DFT results

Al6NP5 (P3m1, No. 156)
functional: hybrid DFT (HSE06)
computed smallest direct gap: 1.484 eV
hole effective mass (harmonic mean over directions): 0.411 m₀

1T-stannic selenide (P-3m1, No. 164), (0001) plane strained biaxially by -1.5%
functional: HSE06+D3(BJ)
computed smallest direct gap: 1.867 eV
observed: unstrained SnSe2 (CdI2 type (C6), P-3m1): smallest direct gap 1.62 eV (direct transition, optical absorption)

orthorhombic tridymite (SiO2) (C2221)
functional: PBEsol0
computed smallest direct gap: 8.172 eV
observed: SiO2 (P42/mnm): optical gap 8.75 eV (single crystal, 290 K, optical absorption threshold)

Na5PS (P4/mmm, No. 123)
functional: hybrid DFT (HSE06)
computed smallest direct gap: 1.503 eV